Computed values

Zn$_{3}$Si$_{2}$P$_{4}$Te (#5)
functional: r2SCANh
enthalpy of formation: -0.4 eV per atom

orthorhombic PbPtO₂ (Pccm, No. 49)
functional: r2SCAN+rVV10
enthalpy of formation: -0.9 eV per atom

Sc3MnCo4Ru4Al4 (P-43m)
functional: r2SCAN
enthalpy of formation: -0.5 eV per atom

CsBa2Pd2Si15 (F-43m)
functional: r2SCANh
enthalpy of formation: -0.2 eV per atom

GaLaGeO$_{5}$ (#15)
functional: r2SCAN
enthalpy of formation: -2.6 eV per atom

Bi$_{3}$Se$_{4}$ (#166)
functional: r2SCAN+D4
enthalpy of formation: -0.3 eV per atom
lab value: formation enthalpy -204.5 kJ/mol (powder, 298 K, EMF of concentration cells)

Zn$_{3}$CdSb$_{8}$ (#5)
functional: r2SCAN
enthalpy of formation: -0.1 eV per atom

Al$_{4}$SbAs$_{3}$ (#215)
functional: r2SCAN+rVV10
enthalpy of formation: -0.5 eV per atom

La$_{2}$BaTe$_{4}$ (#227)
functional: HSE06
enthalpy of formation: -1.8 eV per atom

Cr2Rh4Ga2Al5 (R-3m)
functional: r2SCAN
enthalpy of formation: -0.7 eV per atom

Nb$_{2}$LaSrO$_{3}$N$_{3}$ (#1)
functional: HSE06
enthalpy of formation: -2.2 eV per atom

Cu3O2(BO3) (P21/c)
functional: r2SCAN+U
enthalpy of formation: -1.3 eV per atom

AlTa$_{5}$Sb$_{2}$ (#140)
functional: r2SCAN+rVV10
enthalpy of formation: -0.2 eV per atom

AlW$_{2}$ (#139)
functional: r2SCAN
enthalpy of formation: 0.0 eV per atom

Sb2Se2S (P63mc)
functional: r2SCAN+rVV10
enthalpy of formation: -0.3 eV per atom

Mg$_{3}$H$_{4}$O (#63)
functional: r2SCAN+rVV10
enthalpy of formation: -0.9 eV per atom

Nd2BeO4 (Pna21)
functional: r2SCAN
enthalpy of formation: -3.4 eV per atom

CuLi$_{2}$H$_{3}$ (#71)
functional: r2SCAN
enthalpy of formation: -0.2 eV per atom

Ni$_{2}$Li$_{2}$Na$_{2}$Si$_{17}$ (#141), without spin polarization
functional: HSE06
enthalpy of formation: -0.1 eV per atom

Sc2W3O12 (Pbcn)
functional: r2SCAN
enthalpy of formation: -2.8 eV per atom
lab value: formation enthalpy -4657 kJ/mol

CuMo2O7 (C2)
functional: r2SCAN
enthalpy of formation: -1.8 eV per atom

zinc-blende GaN
functional: r2SCAN
enthalpy of formation: -0.6 eV per atom
lab value: GaN (P63mc): formation enthalpy -100 kJ/mol, or -0.54 eV/atom

AcHg2 (Imma)
functional: PBEsol
enthalpy of formation: -0.6 eV per atom

Sc$_{3}$P$_{2}$Te (#164)
functional: r2SCAN+rVV10
enthalpy of formation: -1.7 eV per atom